Calculated properties

crystal  space group  system  method  remark  result  experimental value
trigonal diniobium carbide (Nb2C)  P-3m1, no. 164  -  DFT (r2SCAN)  doubtful  unscreened plasma frequency along c 3.344 eV  -
AlB2-type zirconium diboride  -  at 10 GPa  DFT (r2SCAN)  doubtful  unscreened plasma frequency along c 4.527 eV  -
hexagonal titanium diboride (TiB2)  P6/mmm, no. 191  lattice parameters set to ZrB2 values  DFT-PBEsol  doubtful  unscreened plasma frequency along c 3.276 eV  -
WC-type niobium nitride  -  -  PBE+rVV10L  doubtful  unscreened plasma frequency along c 1.349 eV  NbN (Fm-3m): plasma energy = 9.15 eV (film, Drude-Lorentz fit to a published dielectric function)
tetragonal WTaGe2Si2  P4mm, no. 99  -  DFT (r2SCAN)  doubtful  unscreened plasma frequency along c 2.328 eV; out-of-plane (c-axis) ρλ product 59.85 10⁻¹⁶ Ω m²  -